Calculated properties

r²SCAN+rVV10 gives monoclinic K3ScCl6 (P2_1/c) (remark: without LO-TO splitting) a highest-frequency Γ mode without LO–TO splitting of 359 cm-1.
r²SCAN+D4 predicts that γ-ZnCl2 (remark: without LO-TO splitting) has a highest-frequency Γ mode without LO–TO splitting of 315 cm-1.
HSE06 predicts that HgWO4 (C2/c) (remark: without LO-TO splitting) has a highest-frequency Γ mode without LO–TO splitting of 977 cm-1. When it is measured, the highest zone-centre phonon is 924 cm⁻¹ (powder, Raman scattering at ambient pressure).
r²SCAN+rVV10 gives cubic TlMgCl3 (Pm-3m) (remark: without LO-TO splitting) a highest-frequency Γ mode without LO–TO splitting of 302 cm-1.
r²SCAN+rVV10 predicts that triclinic Na2Te5 (P-1) (remark: without LO-TO splitting) has a highest-frequency Γ mode without LO–TO splitting of 167 cm-1.
r2SCAN gives rhombohedral RbCdScTe3 (R3m) (remark: without LO-TO splitting) a highest-frequency Γ mode without LO–TO splitting of 225 cm-1.
r2SCAN predicts that ilmenite-type MgGeO3 (R-3) (remark: without LO-TO splitting) has a highest-frequency Γ mode without LO–TO splitting of 714 cm-1. Measurements on it find a highest zone-centre phonon of 722 cm⁻¹ (powder, Raman and infrared spectroscopy).
r2SCAN gives ZrO2 (P-43m) (remark: without LO-TO splitting) a highest-frequency Γ mode without LO–TO splitting of 722 cm-1. When ZrO2 (monoclinic, P21/c) is measured, the highest zone-centre phonon is 753 cm⁻¹ (powder, Raman spectroscopy).